First-principles data

HfZr2TiO8 (I-42m), -3% biaxial strain in the (110) plane by MACE-MPA-0 (machine-learned potential) => E(ε) − E(0) 7.365 meV atom⁻¹, average in-plane stress (σ_xx + σ_yy)/2 (tensile > 0) -4.622 GPa
InGa4YN6 (P3m1), -1.5% biaxial strain in the (0001) plane by WC => conduction-band effective mass 0.15 m₀
tetragonal W6RuPt (P4/mmm, No. 123) by r²SCAN => electronic DOS in a window of about ±0.2 eV centered on the Fermi energy 0.848 states/eV per atom
trigonal SrCd2As2 (P-3m1, No. 164), +2.4% biaxial strain in the (0001) plane by PBEsol (remark: without LO-TO splitting) => ω_max(Γ) 160 cm-1
delafossite YCuO2 (R-3m) by PBE => mass density 4.896 g/cm3, mean nearest-neighbour distance 1.949 angstrom, unit-cell edge length a 3.552 angstrom, unit-cell edge length c 17.17 angstrom, Y-site bond length averaged over the 6 nearest neighbours 2.294 angstrom [experimental value: a = 3.53, c = 17.13 Å (3-layer polytype, powder)]
hexagonal NaZnCO3F (P-6m2, No. 187), at 4 GPa by r²SCAN => mean atomic volume 10.7 Å3/atom
PtTe2, two-dimensional structure by PBEsol => calculated E_gap 0.72 eV
hexagonal SiO2 (P6_222, No. 180), at 4 GPa by PBEsol => lowest optical phonon frequency at Γ (imaginary shown as negative) -109.3 cm-1, ε_∞ (isotropic average) 2.389 [experimental value: SiO2 (amorphous) at ambient pressure: electronic permittivity 2.25]
wurtzite LaN by HSE06 => calculated E_gap 2.15 eV
ferroelectric LiNbO3, started as R3c by PBE => calculated smallest direct gap 3.577 eV [experimental value: smallest direct gap 4.12 eV (optical absorption)]
tetragonal ScAgTi2O6 (I-42m, No. 121) by PBE => m_h* (harmonic average over directions) 1.737 m₀
tetragonal CO2 (P4_2/mnm, No. 136), at 4.5 GPa by PET-MAD-S 1.6 (machine-learned potential) => mean atomic volume 9.0 Å3/atom [experimental value: CO2 (Pa-3) at ambient pressure: volume 14.82 Å³/atom (150 K, diffraction)]
tetragonal MgCl2 (P4_2/mnm, No. 136) by r²SCAN (remark: without LO-TO splitting) => ω_max(Γ) 315 cm-1
WTaSTe3 (P3m1), at 6 GPa by LDA+SOC => calculated E_gap 0.00 eV
CsCl-type MgSc, +1.6% uniaxial strain along [110] by PBE => electronic DOS in a window of about ±0.2 eV centered on the Fermi energy 1.248 states/eV per atom, Fermi velocity averaged over the Fermi surface 3.126 10⁵ m/s, E(ε) − E(0) 1.192 meV atom⁻¹, uniaxial stress (+ tensile, − compressive) 1.159 GPa
FeCoNi (P3m1), +1.2% shear strain between [0001] and [1-100] by PBE => magnetization M 1.60 μ_B/atom [experimental value: unstrained Fe0.3333Co0.3333Ni0.3333 (alloy, Fm-3m): saturation moment per atom 1.7 μB (5 K, SQUID magnetometry)]